First-principles data

r²SCAN+U predicts that Mo₂TaO₆ (Pna2₁) has a bulk modulus of 212 GPa.
r²SCAN+rVV10 gives Ni₂TaTe₂ (Pnma) a bulk modulus of 54 GPa.
Experimentally, MoSi2 (I4/mmm) has a bulk modulus of 191.8 GPa (tetragonal, about 95% dense, 5.991 g/cc). r²SCAN gives α-MoSi2 (I4/mmm) a bulk modulus of 220 GPa.
Experimentally, GeS (Pnma) has a bulk modulus of 40.7 GPa (alpha-SnS type). r²SCAN+rVV10 gives orthorhombic GeS a bulk modulus of 31 GPa.
r²SCAN gives GaVMn₂ (Fm3̄m) a bulk modulus of 103 GPa.
PBEsol predicts that Sr2La2NiTa2N7 (Immm) has a bulk modulus of 119 GPa.
r²SCAN gives Th₂COSe (P3m1) a bulk modulus of 112 GPa.
r²SCAN gives SnCo₁₀Mn₁₇Si₈ (I4/mmm) a bulk modulus of 152 GPa.
Measurements on CuI (F-43m) find a bulk modulus of 36.6 GPa (powder, high-pressure neutron diffraction). r²SCAN predicts that gamma-CuI (F-43m) has a bulk modulus of 44 GPa.
r²SCAN+U predicts that TcTiO₄ (C2/m) has a bulk modulus of 219 GPa.
r²SCAN predicts that MnGeO₄ (P4₂/m) has a bulk modulus of 254 GPa.
r²SCAN predicts that Nb₂OsK₃O₉ (P6₃/mmc) has a bulk modulus of 138 GPa.